Calculated properties

According to PBE+D4, Ga4AlP2As3 (space group R3m) (-0.75% biaxial strain in the (0001) plane) has an energy relative to the unstrained structure of 1.089 meV/atom and an average in-plane normal stress (+ tensile, − compressive) of -1.369 GPa.

According to MACE-MPA-0 (machine-learned potential), cubic Co₃NiFe₄ (space group Im3̄m) (uniaxial ε_[001] = -4.5%, ε_⊥ = 0) has an energy relative to the unstrained structure of 20.30 meV/atom and an applied uniaxial stress (σ > 0 for tension) of -12.82 GPa.

At the HSE06@PBE level, orthorhombic CsYHgSe₃ (space group Cmcm) (biaxially strained by +1% in the (001) plane) shows a computed E_g of 2.29 eV. In the lab, unstrained CsYHgSe3 (Cmcm) shows a band gap of 2.54 eV (single crystal, (001) face, single-crystal optical absorption).

According to GGA-PBEsol, tetragonal Ca₂TiNbO₆ (space group P4/mmm) has a cell volume per atom of 12.0 Å³/atom.

According to GGA-PBEsol, tetragonal Fe₆CoPt (space group P4/mmm) (biaxially strained by +0.5% in the (001) plane) has a strain perpendicular to the (001) plane of -0.666 %.

At the GGA-PBEsol level, tetragonal ordered Cd₀.₅Hg₀.₅Te (space group P4̄m2) (biaxially strained by -1% in the (100) plane) shows an energy relative to the unstrained structure of 1.414 meV/atom and an average in-plane normal stress (+ tensile, − compressive) of -0.638 GPa.

According to GGA-PBE, cubic RbSnF₃ (space group Pm3̄m) has a lowest ω_opt(Γ) (< 0 if imaginary) of -171.7 1/cm.

According to SevenNet-0 (machine-learned potential), fluorite-type MgF₂ (space group Fm3̄m) has a cell volume per atom of 10.5 Å³/atom. When MgF2 (P42/mnm) is measured, the volume is 10.73 Å³/atom (diffraction).

At the r2SCAN meta-GGA level, orthorhombic Ba₂SrTi₃O₉ (space group Pmm2) (ε_[100] = +0.5%, uniaxial) shows a cell volume per atom of 12.6 Å³/atom.

At the r2SCAN+rVV10 level, monoclinic MoSn₂S₆ (space group C2/m) (ε_[100] = +1%, uniaxial) shows an electronic DOS in a window of about ±0.2 eV centered on the Fermi energy of 0.242 states/eV per atom, a DOS spin polarization near E_F of 35.71 % and a largest atomic spin magnetic moment of 1.397 μ_B.

At the HSE06 hybrid DFT level, an atomically thin sheet of MoS₂ (in-plane ε_xx = ε_yy = -0.5%) shows an electron work function of 5.99 eV.

According to WC, tetragonal TiVMnFe (space group P4mm) (at 2.5 GPa) has an avg. Fermi velocity v_F of 3.645 10⁵ m/s.

At the GGA-PBEsol level, orthorhombic SiO₂ (space group Pna2₁) (uniaxial ε_[010] = +3.6%, ε_⊥ = 0) shows an average nearest-neighbor distance of 1.619 Å, a minimum first-shell distance around O of 1.619 Å and a longest O bond length in the first coordination shell of 1.620 Å.

At the r2SCAN+D3(BJ) level, orthorhombic NbMo₂WSe₈ (space group Pmm2) (biaxially strained by +1.5% in the (010) plane) shows an electronic DOS in a window of about ±0.4 eV centered on the Fermi energy of 0.304 states/eV per atom, an energy relative to the unstrained structure of 6.354 meV/atom and an average in-plane normal stress (+ tensile, − compressive) of 3.131 GPa.

According to GGA-PBE, Pb2HfTiO6 (space group P4/mmm) has a hole effective mass (harmonic mean over directions) of 0.434 mₑ.

At the r2SCAN meta-GGA level, orthorhombic ordered Sn₀.₅Si₀.₅O₂ (space group Pmma) shows an E_f of -2.14 eV/atom.

At the GGA-PBEsol level, trigonal PdNi₂ (space group P3̄m1) shows a θ_D from the mean sound velocity of 426.7 K.

At the PET-OMat-S (machine-learned potential) level, Ni (space group Im-3m) shows a total energy with respect to the face-centered cubic phase of 90.22 meV/atom.

According to EAM (force field), trigonal AuCu₂ (space group P3̄m1) (ε_[0001] = -3%, uniaxial) has an energy relative to the unstrained structure of 8.473 meV/atom and an applied uniaxial stress (σ > 0 for tension) of -6.833 GPa.

At the RPBE level, ScMn6Ge6 (space group P6/mmm) shows an electronic DOS in a window of about ±0.4 eV centered on the Fermi energy of 0.520 states/eV per atom, a DOS spin polarization near E_F of 6.10 % and a largest atomic spin magnetic moment of 2.071 μ_B. In the lab, it shows an ordered moment of 2.12 μB (for Mn, 1.5 K, neutron powder diffraction).

At the GGA-PBEsol level, rhombohedral Fe₃PtNi₄ (space group R3̄m) (biaxially strained by +0.75% in the (0001) plane) shows an electronic DOS in a window of about ±0.2 eV centered on the Fermi energy of 1.002 states/eV per atom, a DOS spin polarization near E_F of -67.94 %, a largest atomic spin magnetic moment of 2.648 μ_B, an energy relative to the unstrained structure of 1.488 meV/atom and an average in-plane normal stress (+ tensile, − compressive) of 3.250 GPa.

At the GGA-PBE level, orthorhombic NbTiV₂Si₄ (space group Pmmm) shows an electronic DOS in a window of about ±0.2 eV centered on the Fermi energy of 0.666 states/eV per atom.

At the GGA-PBEsol level, trigonal Pd₂CuIn (space group P3m1) shows a cell volume per atom of 15.8 Å³/atom.

At the rigid-ion Morse (force field) level, tetragonal Mg₄MnO₅ (space group I4/mmm) shows a lowest ω_opt(Γ) (< 0 if imaginary) of 129.1 1/cm.

At the GGA-PBE level, B2 RuTi (space group Pm-3m) shows an electronic DOS in a window of about ±0.2 eV centered on the Fermi energy of 0.257 states/eV per atom, an avg. Fermi velocity v_F of 7.063 10⁵ m/s, a Voigt–Reuss–Hill shear modulus of 109.1 GPa, a VRH Young's modulus of 279.9 GPa, an elastic modulus C11 of 416.6 GPa and an elastic modulus C12 of 114.2 GPa.

According to PBE+D3(BJ), tetragonal ordered CuIn₀.₅Ga₀.₅S₂ (space group I4̄) has a CBM effective mass of 0.09 mₑ.

At the GGA-PBEsol level, cubic Ca₃TaO₄ (space group Pm3̄m) (using the Ca₃VO₄ cell parameters) (remark: doubtful: differences from other cells or methods may come from unequal k-meshes, smearings or other settings) shows a Voigt–Reuss–Hill shear modulus of 85.84 GPa, a VRH Young's modulus of 215.2 GPa, an elastic modulus C11 of 298.6 GPa, an elastic modulus C12 of 69.20 GPa and an elastic modulus C44 of 70.61 GPa.

According to SevenNet-l3i5 (machine-learned potential), orthorhombic Ni₈As₆BiSb (space group Fmm2) (ε_[001] = +3%, uniaxial) has a cell volume per atom of 15.7 Å³/atom.

According to GW (G0W0 from PBE), tetragonal KLaSn₂O₆ (space group P4/mmm) has a computed min. direct gap of 2.919 eV.

At the GGA-PBE level, trigonal ZnSiN₂ (space group P3m1) (remark: doubtful) shows an average electronic part of the relative permittivity of 6.132 and a long-wavelength refractive index n_∞ averaged over polarisation directions of 2.476. Experimentally, ZnSiN2 (Pna21) has a refractive index of 2.18 (film, at 676.4 nm, in the basal plane, TM guided mode, assumed to be n_y).

According to HSE06 hybrid DFT, SnSiC2 (space group P63mc) (+3% shear strain between [1-100] and [0001]) has a computed min. direct gap of 3.075 eV.

According to GGA-PBEsol, orthorhombic ordered Ta₀.₁₂₅Nb₀.₈₇₅N (space group Fmm2) (ε_[001] = -3%, uniaxial) has a lattice parameter along the a axis of 5.929 Å, a unit-cell edge length b of 11.47 Å, a cell parameter along the c axis of 9.854 Å, a mass per unit volume of 9.348 g/cc, an average nearest-neighbor distance of 2.188 Å and a minimum first-shell distance around Nb of 2.186 Å.